BiSb [#186] was studied in PBE+D3, where its heat of formation equals 0.17 eV/atom. SrBaHfZrO$_6$ [#123] was studied in MACE-MPA-0 (machine-learned potential), where its heat of formation equals -3.44 eV/atom. Within GGA-PBE, Mo2Al [Fm-3m] is found to have a heat of formation of 0.84 eV/atom. BaSrIn$_4$Bi$_4$ [#164] was studied in GGA-PBEsol (remark: doubtful: it includes the strain energy of another functional's geometry), where its heat of formation equals -0.35 eV/atom. InVP2Cl2 [Amm2] was studied in vdW-DF2 (remark: doubtful: it includes the strain energy of another functional's geometry), where its heat of formation equals -0.49 eV/atom. YAl$_3$O$_6$ [#12] was studied in MACE-MPA-0 (machine-learned potential), where its heat of formation equals -3.21 eV/atom. Within GGA-PBEsol, Fe$_3$SO$_6$ [#146] is found to have a heat of formation of -0.96 eV/atom. Ir$_5$NiGe$_3$Si$_3$ [#44] was studied in LDA (remark: doubtful: it includes the strain energy of another functional's geometry), where its heat of formation equals -0.21 eV/atom. Within GGA-PBEsol, Mn$_3$CoB$_4$ [#6] is found to have a heat of formation of -0.51 eV/atom. Within GGA-PBEsol, MgZn$_2$Se$_3$ [#71] is found to have a heat of formation of -0.67 eV/atom. Within LDA, Rb$_6$ClBr$_5$ [#12] (remark: doubtful: it includes the strain energy of another functional's geometry) is found to have a heat of formation of -2.05 eV/atom. WGeSiO6 [P2] was studied in GGA-PBE, where its heat of formation equals -1.88 eV/atom. Within PET-OMAD-S (machine-learned potential), SnP [P-6m2] is found to have a heat of formation of 0.10 eV/atom. YSc$_2$P$_3$ [#123] was studied in BLYP, where its heat of formation equals -1.60 eV/atom. La$_2$LuAlO$_6$ [#123] was studied in MACE-MPA-0 (machine-learned potential), where its heat of formation equals -3.37 eV/atom. NiFe [#187] was studied in GGA-PBE, where its heat of formation equals 0.00 eV/atom. Within r²SCAN, GeScSb3Te7 [P3m1] (remark: doubtful: it includes the strain energy of another functional's geometry) is found to have a heat of formation of -0.37 eV/atom. CoCu$_4$ [#166] was studied in r²SCAN, where its heat of formation equals 0.05 eV/atom. Within GGA-PBEsol, AgIn$_2$ [#160] (remark: doubtful: it includes the strain energy of another functional's geometry) is found to have a heat of formation of 0.06 eV/atom. BiSbSe2Te [R3m] was studied in r2SCAN+D3(BJ), where its heat of formation equals -0.27 eV/atom. Within r2SCAN+D3(BJ)-ATM, GaSbTe3 [C2/m] (remark: doubtful: it includes the strain energy of another functional's geometry) is found to have a heat of formation of -0.08 eV/atom. Au$_3$Se$_2$ [#99] was studied in GGA-PBE (remark: doubtful: it includes the strain energy of another functional's geometry), where its heat of formation equals 0.23 eV/atom. SrMg2As2 [P-3m1] was studied in MACE-MPA-0+D3(BJ) (machine-learned potential), where its heat of formation equals -0.98 eV/atom. Nb2S5 [C2] was studied in GGA-PBE, where its heat of formation equals -0.70 eV/atom. CoAuAg$_2$ [#25] was studied in PET-OMat-S (machine-learned potential), where its heat of formation equals 0.24 eV/atom. Within SevenNet-l3i5+D3(BJ) (machine-learned potential), BaCaTi2O6 [R3m] is found to have a heat of formation of -3.16 eV/atom. Within MS2, scheelite SrWO$_4$ (remark: doubtful: it includes the strain energy of another functional's geometry) is found to have a heat of formation of -2.67 eV/atom. When it is measured, the formation enthalpy is -2.832 eV/atom (298 K, Barin's thermochemical tables). NiAuPd$_2$In$_2$ [#156] was studied in WC, where its heat of formation equals -0.32 eV/atom. Within MS2, TaHfSi [#153] (remark: doubtful: it includes the strain energy of another functional's geometry) is found to have a heat of formation of -0.24 eV/atom. Within optB88-vdW, rock salt BN is found to have a heat of formation of 0.17 eV/atom. Experimentally, BN (phase not stated) has a formation enthalpy of -60.7 kcal/mol, or -1.32 eV/atom (powder, 298 K, combustion calorimetry). InTiCN [P4/mmm] was studied in rSCAN (remark: doubtful: it includes the strain energy of another functional's geometry), where its heat of formation equals -0.07 eV/atom. Within PET-MAD-S 1.6 (machine-learned potential), Sc$_2$AuSn [#216] is found to have a heat of formation of -0.25 eV/atom.